HSE06 hybrid DFT run on WAl₃ intermetallic (Pmm2) finished: calculated band gap = 0.00 eV
DFT-LDA run on CsHF (C2/m) finished: calculated band gap = 5.30 eV
HSE12s run on ordered In₀.₂₅Al₀.₇₅P₀.₂₅As₀.₇₅ (Pmm2), at 4 GPa finished: calculated band gap = 1.81 eV
HSE06 hybrid DFT run on Ca₃GeO (Imma) finished: calculated band gap = 0.62 eV; vs experiment: band gap 0.8 eV (powder, diffuse reflectance)